DFT results

Within RPBE, Nd10OSe14 (I41/acd) (remark: 4f levels left out) is found to have a calculated least direct gap of 1.54 eV. mcconnellite (CuCrO2) was studied in r²SCAN+D3, where its calculated least direct gap equals 2.21 eV. When it is measured, the smallest direct gap is 3.24 eV (powder, 295 K, diffuse reflectance). Within r²SCAN+rVV10, alpha-NaSbS2 is found to have a calculated least direct gap of 1.09 eV. When NaSbS2 (alloy, Fm-3m) is measured, the smallest direct gap is 2.0 eV (film, optical absorption). tausonite (SrTiO3) was studied in LDA, where its calculated least direct gap equals 2.17 eV. As measured, it has a smallest direct gap of 3.77 eV (cubic perovskite, single crystal, 300 K, spectroscopic ellipsometry). Within G0W0 from r²SCAN, Bi2CdS4 (C2/m) (on the r2SCAN+rVV10 structure) is found to have a calculated least direct gap of 2.22 eV. Within HSE06, cubic Si3N4 (at the r²SCAN equilibrium geometry) is found to have a calculated least direct gap of 4.79 eV. Experimentally, it has a band gap of 5.05 eV (γ, spinel, direct). Within evGW0, Na3Sn2ClF6 (R-3c) (on the r2SCAN structure) is found to have a calculated least direct gap of 6.29 eV. Within r²SCAN0, CsYCdSe3 (Cmcm, No. 63) is found to have a calculated least direct gap of 4.12 eV. Experimentally, it has an optical gap of 2.54 eV (for light along the 11.1 Å axis, at an unstated temperature, by optical absorption, on a single crystal).